Simulation summary

With r2SCAN, we obtain for the (0001) surface plane of Nb6Cu7 (space group R-3m) a surface energy σ of 2.10 J/m^2.
With r2SCAN, we obtain for a neutral Pt vacancy in Ca3Ni8Pt (space group R-3m) (Pt-rich) a ΔE_f of 2.87 eV.
With r2SCAN, we obtain for Zr4Ga3Ge (space group Pmma) a shear modulus of elasticity of 75 GPa and a Young's modulus of 188 GPa.
With r2SCAN, we obtain for tetragonal cerium niobate (remark: the magnetic order is undecided) a net spin moment of 0.17 Bohr magnetons per atom.
With HSE06, we obtain for InAl3As4 (space group P-43m) a theoretical smallest direct gap of 2.18 eV, a bandgap calculated with spin–orbit coupling (SOC) of 2.06 eV, a density ρ of 4.26 g/cm³ and an energy relative to competing phases of 12 meV atom⁻¹.
With HSE06, we obtain for Hg15Cd16NiO16Se16 (space group P1) a theoretical bandgap of 0.32 eV.
Calculations on BaSrCuSi (space group R3m) (elements: metals) with PBEsol yield a formation energy of the most stable exchange antisite pair of 0.05 eV.
With r²SCAN+rVV10, we obtain for the (11-20) surface plane of Pd15P2 (space group R-3) a surface energy σ of 1.85 J/m^2.
With r2SCAN, we obtain for MgSiAsP (space group I212121) an E_f of -0.47 eV/atom.
Calculations on the (11-1) surface plane of wolframite-type manganese molybdate with r2SCAN yield a surface energy σ of 0.71 J/m^2.
Calculations on TiSnO4 (space group Cmmm) with r²SCAN+rVV10 yield a volume per atom of 11.2 Å³ per atom.
With r2SCAN, we obtain for Li2SmAu3 (space group P4/mmm) a density ρ of 11.26 g/cm³, an energy relative to competing phases of 56 meV atom⁻¹ and a DOS at E_F of 0.40 per eV per atom.
Calculations on a dilute Al solute in FeCo2B (space group Pnma) with r2SCAN yield a dissolution energy of aluminum of -0.73 eV, an Al dissolution enthalpy under solute-saturated conditions of 0.43 eV and a misfit volume of Al of 0.8 Å^3.
Calculations on Y2In3 (space group P4/mbm) with r2SCAN yield an E_f of -0.60 eV/atom.
Calculations on Ca4Zr4Ge7BO28 (space group P1) with r2SCAN yield an E_f of -2.66 eV/atom.
Calculations on the (10-1) surface plane of Zr2NiGe (space group P21/m) (without spin polarization) with r2SCAN yield a surface energy σ of 1.84 J/m^2.
With r2SCAN, we obtain for cubic Laves phase ZrW2 a volume per atom of 18.5 Å³ per atom. In experiments on it, the volume is 18.51 Å³/atom (diffraction).
Calculations on Cu4ZrTe4 (space group P-43m) with r2SCAN yield a net spin moment of 0.00 Bohr magnetons per atom.
Calculations on Ag in an interstitial position in pyrochlore lanthanum hafnate with the study of a defect (r²SCAN, against HSE06's band edges) yield a defect formation energy for a midgap Fermi level, minimized over the allowed atomic chemical potentials of 3.64 eV and an energy to form the interstitial from its elemental reservoir at a mid-gap Fermi level of 3.64 eV.
Calculations on the (411) surface of PdP4F12 (space group I-43m) with r²SCAN+rVV10 yield a surface energy σ of 0.12 J/m^2.
Calculations on the (11-21) surface of LaPt4Ga6 (space group P-6m2) with r²SCAN+rVV10 yield a surface energy σ of 1.45 J/m^2.
Calculations on NaLi2Bi (space group Fm-3m) with r²SCAN+rVV10 yield a net spin moment of 0.00 Bohr magnetons per atom.
With r²SCAN+rVV10, we obtain for the (100) surface plane of Mg4Hg11NiS16 (space group Fmm2) (remark: perhaps lowered by a distortion) a surface energy σ of 0.58 J/m^2.
Calculations on MnAl3 (space group I4/mmm) with r2SCAN yield a density ρ of 3.92 g/cm³, an energy relative to competing phases of 4 meV atom⁻¹, a cohesion energy of 3.72 eV/atom and a DOS at E_F of 0.40 per eV per atom. When MnAl3 (phase not stated) is measured, the density is 3.896 g/cm³ (X-ray).
With r2SCAN, we obtain for YFe5Al7 (space group Imm2) a density ρ of 4.91 g/cm³, an energy relative to competing phases of -4 meV atom⁻¹, a cohesion energy of 4.41 eV/atom and a DOS at E_F of 0.39 per eV per atom.
With r²SCAN+rVV10, we obtain for Cs3Ta(O2)4 (space group I-42m) an E_f of -1.63 eV/atom.
With r2SCAN, we obtain for Co8Rh15WS32 (space group R-3m) (remark: the magnetic order is undecided) a net spin moment of 0.05 Bohr magnetons per atom.
With HSE06, we obtain for Sr4Bi2O (space group I4mm) a theoretical bandgap of 1.44 eV.
With B3LYP, we obtain for Y8V7O28(PO4) (space group I-4) a volume per atom of 12.0 Å³ per atom.
With r2SCAN, we obtain for Nb3Mo2Ru (space group Cmmm) an E_f of -0.23 eV/atom.
With r2SCAN, we obtain for the (100) surface of Ti2Cu3 (space group P4/nmm) a surface energy σ of 2.25 J/m^2.
Calculations on Sr2CuO2Br (space group R-3m) with r²SCAN+rVV10 yield a net spin moment of 0.00 Bohr magnetons per atom.